Crystal & Space group & System & Functional & Remark & Volume [Å³/atom] & experiment \\
\hline
corundum-type V2O3 & R-3c & -0.5% biaxial strain in the (11-20) plane & MS-B86bl & - & 10 & unstrained V2O3 (R-3c): volume = 9.88 Å³/atom (diffraction) \\
GaAlSe3 & Cmc21 & -1% uniaxial strain along [001] & BEEF-vdW & - & 26 & - \\
CCl$_2$F$_3$I & Cmce & - & r2SCAN+D3(BJ) & - & 21 & - \\
InPd$_2$Hf & P4/mmm & under uniaxial strain of +0.75% in the [100] direction & PET-OMat-S (machine-learned potential) & - & 19 & - \\
FeMnNi3 & Cmcm & at 10 GPa & DFT (PBEsol) & doubtful: it relaxed to a cell whose proportions differ from the given one's by over 8% & 10 & - \\
Ru$_3$CoMn$_2$Ca$_3$As$_6$ & F222 & - & DFT (PBEsol) & - & 17 & - \\
Ru$_2$B$_3$ & P6$_3$/mmc & at p = 5 GPa & r2SCAN-L & - & 9 & Ru2B3 (P63/mmc) at ambient pressure: volume = 9.36 Å³/atom (diffraction) \\
Ga$_2$Mg$_2$Te$_2$Se$_3$ & P-3m1 & - & PBEsol+D3(BJ) & - & 24 & - \\
Co$_3$Ta & I4/mmm & - & DFT (PBEsol) & - & 12 & Co3Ta (Pm-3m): volume = 12.36 Å³/atom (diffraction) \\
TiV$_4$C$_5$ & R-3m & at p = 1.5 GPa & DFT (PBEsol) & - & 9 & - \\
RhZnF$_6$ & R-3 & - & SevenNet-l3i5 (machine-learned potential) & - & 13 & - \\
InHfSc & P4/nmm & - & MACE-MPA-0 (machine-learned potential) & - & 24 & - \\
TiSi$_2$O$_6$ & C222 & at p = 5 GPa & rigid-ion Morse (force field) & - & 15 & - \\
C6Br4O6Ru2 & C2/m & at 2 GPa & CHGNet 0.3.0+D3(BJ) (machine-learned potential) & - & 17 & - \\
ZnPb$_3$Se$_4$ & P-43m & - & DFT (PBEsol) & - & 34 & - \\
Au$_2$C$_3$S$_3$ & P-1 & - & r2SCAN meta-GGA & - & 18 & - \\